Ta2Te2SeS [P3m1] by rev-vdW-DF2 → enthalpy of formation -0.62 eV/atom
Pt2SSe3 [Pm], In substituting for Pt (next to 2 S and 4 Se), 25% In by vdW-DF2 (remark: doubtful: it relaxed to a cell whose proportions differ from the given one's by over 8%) → N(E) within ~0.4 eV of EF 0.356 states/eV per atom
VW2Ge2Si4 [Fmmm], (010) surface, 15.9 Å film by DFT (PBE) → average nearest-neighbor distance 2.584 Å, height difference between the highest and lowest nuclei in the film 15.08 Å, shortest interatomic distance 2.473 Å
NiTeSe(11-20) surface [P3m1], d_slab = 7.4 Å by DFT (PBEsol) → surface energy per unit area 0.79 J m⁻²
rutile-type ruthenium dioxide, neutral point defect O_i, cell size N_atoms = 24 by DFT-LDA → N(E) within ~0.4 eV of EF 0.626 states/eV per atom
beta-gallium oxide(100) surface [C2/m], d_slab = 5.9 Å by HSE06@PBE → E_vac − E_VBM 8.34 eV
HfTa2C3(001) surface [I4/mmm], d_slab = 13.5 Å by rev-vdW-DF2 → E_vac − EF 3.88 eV
SnGe3(11-20) surface [R3m], 12.7 Å slab, dangling bonds saturated with H by DFT (PBE) → E_vac − E_VBM 4.38 eV
Al4GeO8(001) surface [C2/m], d_slab = 7.6 Å by HSE06@PBE → E_vac − E_VBM 7.88 eV
MgBe3O4 [Cm] by MACE-MPA-0 (machine-learned potential) → Hill-averaged shear modulus GH 82.84 GPa, Young's modulus E in the Hill approximation 214.1 GPa, Γ-point frequency of the computational cell's topmost phonon branch 829.0 1/cm, ΔH_mix relative to BeO (P63mc) and MgO (P63mc) 132.8 meV atom⁻¹, VRH Poisson's ratio 0.292, polycrystalline P-wave velocity 9.924 km s⁻¹
layered lithium cobalt oxide, neutral point defect Li_i, cell size N_atoms = 28 by vdW-DF-C09 (remark: doubtful: the moment doesn't fit the electron count, so bands are partly filled on this k-mesh) → total spin moment ms of the cell 0.797 μB, highest spin magnetic moment among all atomic sites 0.132 μB
zinc-blende InP [F-43m] by SevenNet-l3i5 (machine-learned potential) → atomic volume 26.4 Å³/atom [experiment: volume = 25.03 Å³/atom (diffraction)]